Calculated properties

NaNiFeO3 (sodium nickel iron oxide) (space group P2_1/m)
functional: r²SCAN
largest atomic moment: 3.75 μB
magnetisation: 0.00 T
lead of parallel spins over the best other order: -104 meV per magnetic atom

Fr3NiCl5 (space group P21/m)
functional: r²SCAN+U
largest atomic moment: 1.67 μB
magnetisation: 0.00 T
lead of parallel spins over the best other order: -3 meV per magnetic atom

orthorhombic LuFeO3 (space group Pnma)
functional: r²SCAN+U
largest atomic moment: 3.93 μB
magnetisation: 0.00 T
lead of parallel spins over the best other order: -197 meV per magnetic atom
experiment: saturation magnetisation 0.0119 T (orthorhombically distorted perovskite); LuFeO3 (P63cm): ordered moment 2.84 μB (for Fe, at 6 K, by neutron diffraction, on a bulk sol-gel sample)

NaLiMn3S4 (sodium lithium manganese sulfide) (space group P-42m)
functional: r²SCAN
largest atomic moment: 4.13 μB
magnetisation: 0.00 T
lead of parallel spins over the best other order: -354 meV per magnetic atom

CoMnO3(OH) (space group Pc)
functional: r²SCAN+U
largest atomic moment: 2.54 μB
magnetisation: 0.00 T
lead of parallel spins over the best other order: -8 meV per magnetic atom

Fe2MnGa intermetallic (space group Cmcm)
functional: r²SCAN
largest atomic moment: 3.23 μB
magnetisation: 1.89 T
size of the spin polarisation at Fermi level: 49 %
lead of parallel spins over the best other order: 33 meV per magnetic atom

SrCrP2O7 (space group P2_1/c)
functional: r²SCAN+U
remark: the magnetic order is undecided
largest atomic moment: 3.08 μB
magnetisation: 0.00 T
lead of parallel spins over the best other order: 0.0 meV per magnetic atom

Na3Fe4O7 (space group P1)
functional: r²SCAN+U
largest atomic moment: 3.69 μB
magnetisation: 0.00 T
lead of parallel spins over the best other order: -226 meV per magnetic atom